Simulation summary

HSE06@PBE predicts that zincite (zinc monoxide) has a calculated bandgap energy of 2.56 eV. Experimentally, it has a band gap of 3.4 eV (298 K).
GGA-PBE predicts that cubic potassium tetrahydridoborate (F-43m) (under uniaxial strain of +2% in the [110] direction) has a hole conductivity effective mass (directional harmonic mean) of 1.661 m₀, an E(ε) − E(0) of 0.196 meV per atom and a tension-positive uniaxial stress of 0.390 GPa.
LDA gives Mg2TiO4 (P4122) (-4.5% biaxial strain in the (001) plane) an E(ε) − E(0) of 30.15 meV per atom and an avg. in-plane stress (+ = tension) of -10.75 GPa.
LDA gives alpha-Sn (Fd-3m) a Poisson's ratio ν_H in the Hill approximation of 0.247, a hardness (Vickers, empirical estimate) of 4.191 GPa, a longitudinal acoustic velocity (polycrystalline average) of 3.719 km/s, a polycrystalline shear wave velocity of 2.154 km/s and a Debye temperature (elastic) of 222.0 K. In experiments on it, the Debye temperature is 210 K (gray). In experiments on Sn (I41/amd), the Poisson's ratio is 0.36, the Vickers hardness is 0.05 GPa, the longitudinal speed of sound is 3.32 km/s (293 K, isotropic solid) and the transverse speed of sound is 1.67 km/s (293 K, isotropic solid).
LDA predicts that PbS2Zn (R3m) has a m_e* of 0.45 m₀.
r²SCAN gives a sheet of BiSbSTe2 (remark: doubtful) an IP of 5.36 eV.
optB88-vdW predicts that Au2Cl3Cs (Cmcm) (remark: doubtful: it includes the strain energy of another functional's geometry) has a formation energy per atom of -0.83 eV atom⁻¹.
GGA-PBEsol predicts that Ba2YNbO6 (Fm-3m) has a calculated bandgap energy of 3.04 eV. Experimentally, Ba2YNbO6 (Fm-3m) has a band gap of 3.8 eV (powder, diffuse reflectance).
GGA-PBEsol predicts that AlInSb2 (P-4m2) has a calculated direct band gap of 0.487 eV.
GGA-PBE predicts that Co4Si6Y5 (Immm) has a lattice parameter a of 4.066 Å, a unit-cell parameter b of 9.387 Å and a lattice constant c of 13.84 Å.
GGA-PBEsol predicts that Al3O6Sc (P-3m1) (-2% biaxial strain parallel to (0001)) has an E(ε) − E(0) of 11.65 meV per atom and an avg. in-plane stress (+ = tension) of -9.639 GPa.
r²SCAN predicts that BrCl5Pb3 (Cmc21) (pressurized to 4.5 GPa) (remark: doubtful) has a m_e* of 0.70 m₀.
GGA-PBEsol gives Co2Ir (I4/mmm) (at 10 GPa) a net magnetic moment μ of 0.00 Bohr magnetons per atom.
GGA-PBEsol predicts that Nb3O8W (P2/m) (-3% [010] uniaxial strain, lateral dimensions fixed) (remark: doubtful) has an E(ε) − E(0) of 13.93 meV per atom.
PBE+D3 gives AsIn2P (P-4m2) a formation energy per atom of -0.23 eV atom⁻¹.
WC predicts that 4H-zinc monosulfide (P63mc) (P63mc configuration 2 prior to optimization) (remark: doubtful: it includes the strain energy of another functional's geometry) has an energy per atom referenced to form 1 in space group P63mc of 0.12 meV per atom.